Simulation summary

compound; symmetry; case; method; remark; result; experimental value
InAl2N3; Pmn21; -; SCAN+rVV10; -; computed band gap 1.72 eV; -
Ti3W3Al2; R32; (10-10) surface, 10.2 Å film; HSEsol; -; work function 4.04 eV; -
KP; P212121; (100) surface, 9.0 Å film; PBEsol; -; ionization potential 2.56 eV; -
NaCuZrS3; Cmcm; -; HSE06; -; "computed largest spacing between adjacent energy levels near the Fermi level 1.461 eV; computed E_gap (HOMO-LUMO) 1.461 eV"; band gap 1.4 eV (powder, diffuse reflectance)
orthorhombic TaPt; Pmma; -; MS0; doubtful: it includes the strain energy of another functional's geometry; ΔH_f -0.71 eV per atom; -
tetragonal ordered Mg₀.₂Cd₀.₈S(100) surface; I4̄m2; 6.2 Å thin film; mBEEF; doubtful: it includes the strain energy of another functional's geometry; surface energy 0.47 J/m2; -
monoclinic Ba₄SrCaO₆; C2/m; -; SCAN+rVV10; doubtful: the cell and its end members may not have kept one structure; ΔE_mix vs. Immm Ba₂SrO₃ and Immm Ba₂CaO₃ 2.805 meV atom⁻¹; -
FrRbSb3; Fmmm; neutral Fr-on-Rb antisite, 30-atom cell; HSE06; -; "computed largest spacing between adjacent energy levels near the Fermi level 0.531 eV; computed E_gap (HOMO-LUMO) 0.531 eV"; -
cubic ordered Ta₀.₅Nb₀.₅W; F4̄3m; titanium incorporated on the niobium sublattice, 1/8 substitution; BLYP; doubtful: it includes the strain energy of another functional's geometry; ΔE_sub -0.01 eV; -
hexagonal Mg₂RuSn; P6₃/mmc; -; MS-B86bl; doubtful: it includes the strain energy of another functional's geometry; ΔH_f -0.18 eV per atom; -
CuBiO₃; -; slab model of the (100) surface, around 10 Å in thickness, indices relative to the ordered structure's axes, outermost Bi exchanged for P; PBEsol; -; net magnetic moment μ 0.03 μB per atom; -
tetragonal Mn₂Fe₄Ga₂C; P4/mmm; -; HSE06; -; K_0 101 GPa; -